scandium aluminate (I4/mcm), at 3 GPa by MACE-MPA-0+D3(BJ) (machine-learned potential) -> V/N 9.2 Å³/atom; vs lab value: ScAlO3 (Pnma) at ambient pressure: volume 9.30 Å³/atom (293 K, diffraction)
magnesium oxide (P4/mmm) by r2SCAN+SOC -> hole eff. mass (directional harmonic avg.) 2.479 m_e
PbSnO2 (P4mm), +3.6% biaxial strain in the (001) plane by HSE06@PBE -> theoretical energy band gap 1.74 eV
rock-salt europium monoxide, +0.5% uniaxial strain along [111] by LAK (remark: doubtful) -> DOS near EF (about ±0.2 eV) 0.417 states/eV per atom, DOS spin polarization near EF 90.16 %
Cs2SnCl6 (Fm-3m) by DFT-LDA -> theoretical energy band gap 2.32 eV; vs lab value: optical gap 4.4 eV (cubic vacancy-ordered perovskite, powder, optical absorption)
Heusler MnPd2Ge (Fm-3m) by GGA-PBE -> net magnetic moment μ 1.01 μ_B/atom; vs lab value: saturation moment per atom 0.8 μB
ordered Hf0.75Zr0.25O2 (I-42m), +2% uniaxial strain along [001], other dimensions held by GGA-PBEsol -> ⟨dNN⟩ 2.052 Å, shortest Hf–X distance (X in the first shell) 2.047 Å, longest Hf–neighbour distance in the first coordination sphere 2.053 Å
Bi3AlO6 (R3) by GGA-PBE -> volumetric mass density 8.499 g cm⁻³, ⟨dNN⟩ 2.075 Å, unit cell dimension a 5.827 Å, unit-cell edge length c 14.95 Å, mean distance d_avg of the 6 nearest atoms from the Bi site 2.420 Å
SrVPb2 (I4/mmm) by GGA-PBEsol (remark: without LO-TO splitting) -> top zone-centre optical mode 209 cm⁻¹
ordered Si0.5Ge0.5 (Pmma), +1.2% uniaxial strain along [001] by PET-MAD-S 1.6 (machine-learned potential) -> minimum optical phonon frequency ω_min at the Γ point (imaginary modes negative) 112.7 cm⁻¹
CoPtCu (P3m1), -1.6% biaxial strain in the (0001) plane by GGA-PBEsol -> V/N 12.4 Å³/atom
hexagonal cadmium telluride by r²SCAN -> V/N 35.0 Å³/atom; vs lab value: CdTe (F-43m): volume 34.01 Å³/atom (diffraction)
PZO (P4mm) by CHGNet 0.3.0 (machine-learned potential) -> V/N 15.3 Å³/atom; vs lab value: PbZrO3 (Pbam): volume 14.27 Å³/atom (100 K, diffraction)
bismuth monobromide (C2/m) by rev-vdW-DF2 -> V/N 35.0 Å³/atom
CdSnO2 (P4mm) by rev-vdW-DF2 -> ΔHf -1.12 eV per atom
rock-salt tantalum carbide by GGA-PBEsol -> V/N 11.0 Å³/atom; vs lab value: volume 11.04 Å³/atom (diffraction)